Computed values

crystal, symmetry, case, experimental value, method, remark, V/N [Å³ per atom]
AlCu, P6/mmm, +1.2% uniaxial strain along [1-100], unstrained AlCu (C2/m): volume = 14.03 Å³/atom (diffraction), r²SCAN, -, 15.0
Pd5ZnSe, P4/mmm, -, -, LDA, -, 15.0
MgGa2HfO6, R3, -, -, MACE-MPA-0 (machine-learned potential), -, 10.8
MgZrNi4, F-43m, -, -, AM05, -, 13.0
LiMgPdSn-type CrFeCoGa, -, -, -, LDA, -, 10.8
SrSn2Bi, P4/mmm, -, -, r²SCAN, -, 29.9
Ge3C, P-3m1, -, -, PET-OMAD-S (machine-learned potential), -, 16.9
Cu3Au-type PtNi3, -, "(110) biaxial strain, ε = -1%", -, MEAM (force field), -, 11.8
BaCuAs, P-6m2, -, -, PBEsol, -, 24.1
Ca2PdAu, Fm-3m, +1% biaxial strain in the (110) plane, -, SOGGA, -, 21.9
NaIn2SbTe2, I-4m2, -, -, CAM-B3LYP, -, 37.2
Hf2GeN4, I-42d, uniaxial strain ε = -1.2% along [001], -, r2SCAN+D3(BJ)-ATM+SOC, -, 12.6
B3NP2, Imm2, +1.5% uniaxial strain along [010], -, PBEsol, -, 9.6
ordered RbCl0.25Br0.75, Pm-3m, uniaxial strain ε = -2.4% along [110], -, r²SCAN, -, 40.0
CaCuAs, P63/mmc, -, -, PET-OMAD-S (machine-learned potential), -, 19.3
Si3C2, Cm, "(001) biaxial strain, ε = +1.6%", -, MEAM (force field), doubtful: it relaxed to a cell whose proportions differ from the given one's by over 8%, 12.1
InBSb2, P-4m2, uniaxial strain ε = -1% along [100], -, HSE06, -, 25.4
Al3BP3Sb, P3m1, at a pressure of 4 GPa, -, PET-OMat-S (machine-learned potential), -, 19.3
WTiSi3C5, P3m1, -, -, PBEsol, -, 11.3
ordered In0.25Al0.75Sb, Pmm2, -, -, PET-MAD-S 1.6 (machine-learned potential), -, 30.8
ordered Ga0.5Al0.5P, P2/m, -, -, GFN1-xTB (tight binding), -, 23.0
LaAu4Zn, F-43m, -, -, PET-OMAD-S (machine-learned potential), -, 19.9
ordered Mg0.25Cd0.75S, R3m, "(10-10) biaxial strain, ε = -1.5%", -, HISS, -, 24.1
chalcopyrite AgGaS2, I-42d, uniaxial strain ε = +0.75% along [001], unstrained AgGaS2 (I-42d): volume = 21.30 Å³/atom (diffraction), PET-MAD-S 1.6 (machine-learned potential), -, 21.6
monoclinic Ag2CO3, -, -, volume = 12.57 Å³/atom (diffraction), vdW-DF, -, 13.9
LuCu4Ga, Cmmm, -, -, PET-OMAD-S (machine-learned potential), -, 14.4
MoSTe, P-6m2, -, -, vdW-DF3-opt2, -, 21.3
ilmenite-type LiNbO3, -, -, volume = 11.26 Å³/atom (diffraction), r2SCAN+D3(BJ), -, 10.9
rock-salt LaO, -, -, -, TM, -, 16.9
BeZnTeSe, P1, -, -, PBEsol, doubtful: it relaxed to a cell whose proportions differ from the given one's by over 8%, 22.2
CaMg3Ge8, R-3m, -, -, MACE-MPA-0 (machine-learned potential), -, 21.9
Nb3Rh, Pm-3n, +1.5% biaxial strain in the (001) plane, unstrained Nb3Rh (Pm-3n): volume = 16.73 Å³/atom (diffraction), r2SCAN-L, -, 17.5